DFT results

| compound | symmetry | expt. | functional | computed electronic band gap [eV] |
|---|---|---|---|---|
| SrNiO2 | Cmcm | - | HSE06 hybrid DFT | 2.54 |
| TaNi | P4/mmm | - | r2SCAN meta-GGA | 0.00 |
| cristobalite-type GeO2 | P41212 | GeO2 (rutile, P42/mnm): band gap 4.6 eV | HSE06 hybrid DFT | 5.50 |
| NbBr3 | Pmmn | - | HSE06 hybrid DFT | 0.95 |
| KSnAs | P63mc | optical gap 0.65 eV (from a Tauc plot for an indirect gap, at an unstated temperature, by diffuse reflectance) | GGA-PBE | 0.34 |
| LiMgGaF6 | P-31c | - | GGA-PBE | 6.02 |
| NiMnO3 | P21/m | NiMnO3 (rhombohedral, R-3): band gap 2.2 eV (nanostructure, UV-visible absorption) | r²SCAN+rVV10 | 1.15 |
| orthorhombic LaInO3 | Pnma | - | HSE06 hybrid DFT | 4.31 |
| Ba2SrSeO6 | Fm-3m | - | HSE06 hybrid DFT | 4.77 |
| γ-Ge3N4 | - | - | DD-r²SCANH with spin-orbit coupling | 3.77 |
| PbZnIn2Se4 | Cmc21 | - | HSE06 hybrid DFT | 0.99 |
| FeTiO3 | P-1 | - | r²SCAN+U | 1.07 |